First-principles data

With LDA, we obtain for the Sc-Zr-Ru-Co compound ScZrRuCo [F-43m, #216] an atomic volume of 15.3 Å³/atom.
With PET-OMAD-S (machine-learned potential), we obtain for GaBAsSb [Cc] (remark: without LO-TO splitting) a highest Γ-point phonon frequency of 588 cm^-1.
Calculations on CoC2N2S2 [C2/m] (at 2 GPa) with HSEsol yield a largest local magnetic moment (spin contribution) of 2.547 μB. As measured, CoC2N2S2 (C2/m) at ambient pressure has an ordered moment of 3.018 μB (for Co, 1.5 K, powder neutron diffraction).
Calculations on SrZn2AlSi (strontium zinc aluminum silicide) [Imm2, #44] (same cell size and shape as CaZn2AlSi) with r²SCAN yield an electron-phonon coupling parameter of 0.234 and an electronic MFP λ_e (T = 300 K) of 18.51 nm.
Calculations on the Ni-Ag compound Ni3Ag [Pm-3m, #221] with r²SCAN yield a net magnetic moment μ of 0.44 μB/atom.
Calculations on BeZnS2 (beryllium zinc sulfide) [Pmc21, #26] with GGA-PBEsol yield an atomic volume of 16.6 Å³/atom.
Calculations on the V-Pd compound VPd3 [Pm-3m, #221] (+2.25% axial strain along [111] at fixed cross-section) with MEAM (force field) (remark: not the ground state) yield a total energy per atom referenced to zero strain of 7.330 meV/atom and an applied uniaxial stress (σ > 0 for tension) of 6.954 GPa.
Calculations on the Nb-Cr compound Nb5Cr [P4/mmm, #123] with PET-OMat-S (machine-learned potential) yield an atomic volume of 17.2 Å³/atom.
Calculations on YRuO3 (yttrium ruthenium oxide) [Pnma, #62] with MACE-MPA-0 (machine-learned potential) yield a lowest Γ-point phonon frequency excluding acoustic modes (imaginary reported as negative) of 58.74 cm^-1.
Calculations on InGa2AlSb4 (indium gallium aluminum antimonide) [I-4, #82] (uniaxial [110] strain of +3%) with GGA-PBEsol yield an atomic volume of 30.5 Å³/atom.
With LDA, we obtain for Ca2Ge3O8 [C2/m, #12] (remark: doubtful: it includes the strain energy of another functional's geometry) an E_f of -2.55 eV atom⁻¹.
With HSE06+D3(BJ), we obtain for MgZn2Cl6 (magnesium zinc chloride) [C2/m, #12] an effective mass of electrons of 0.42 mₑ.
Calculations on Mg3HgSe2Te2 [R3m, #160] with rSCAN yield a harmonic mean of the directional hole effective masses of 0.251 mₑ.
With r2SCAN+D4, we obtain for ZnCd3S3Se [P3m1] (at 1 GPa) (remark: without LO-TO splitting) a highest Γ-point phonon frequency of 315 cm^-1.
Calculations on WPtCu [P-6m2] with LDA yield a DOS within ~0.2 eV of E_F of 0.410 states/eV per atom and a Fermi-surface average of v_F of 5.565 10⁵ m/s.
Calculations on the Ta-W compound Ta2W5 [I4/mmm, #139] with HISS yield a DOS within ~0.2 eV of E_F of 0.312 states/eV per atom.
With HSE, we obtain for WNbC2 [Pmm2] (on the lattice of WMoC2) a DOS within ~0.2 eV of E_F of 0.465 states/eV per atom and a Fermi-surface average of v_F of 4.660 10⁵ m/s.
With r²SCAN, we obtain for Hg3ZnSTe3 [R3m, #160] a unit cell dimension a of 8.902 Å, a c of 10.88 Å, a density of 7.218 g/cm³, a mean NN distance of 2.583 Å, a d_min(S–first shell) of 2.327 Å and a longest center-to-vertex distance in the S coordination polyhedron of 2.659 Å.
With rSCAN, we obtain for MgZn2O3 [I-4m2] (at 10 GPa) an atomic volume of 11.1 Å³/atom.
With r²SCAN, we obtain for Hf2Pt2TlSb (hafnium platinum thallium antimonide) [I-42d, #122] a lowest Γ-point phonon frequency excluding acoustic modes (imaginary reported as negative) of 76.56 cm^-1, an orientation-averaged phonon thermal conductivity at 300 K of 7.680 W/(m·K), a phonon thermal conductivity κ_ph in the plane normal to c at 300 K of 7.865 W/(m·K), a phonon thermal conductivity along the c-axis at 300 K of 7.311 W/(m·K) and a lattice thermal conductivity (κ_xx + κ_yy + κ_zz)/3 at 300 K with one isotope per element of 7.712 W/(m·K).
Calculations on Al2SSe2 [I41md, #109] with r²SCAN yield a lowest Γ-point phonon frequency excluding acoustic modes (imaginary reported as negative) of 68.30 cm^-1, an orientation-averaged phonon thermal conductivity at 300 K of 4.946 W/(m·K), a phonon thermal conductivity κ_ph in the plane normal to c at 300 K of 5.061 W/(m·K) and a lattice thermal conductivity (κ_xx + κ_yy + κ_zz)/3 at 300 K with one isotope per element of 5.015 W/(m·K).
With B3PW91, we obtain for Ba2LaRuO6 (barium lanthanum ruthenium oxide) [P-1, #2] (at 4 GPa) (remark: not the ground state) a net magnetic moment μ of 0.30 μB/atom.
Calculations on the Cu-In-Sn compound CuIn2Sn2 [Fmm2, #42] with r²SCAN (remark: doubtful: it relaxed to a cell whose proportions differ from the given one's by over 8%) yield an atomic volume of 23.5 Å³/atom.
Calculations on BiSe2S3F [P1, #1] with r2SCAN+D3(BJ) (remark: without LO-TO splitting) yield a highest Γ-point phonon frequency of 450 cm^-1.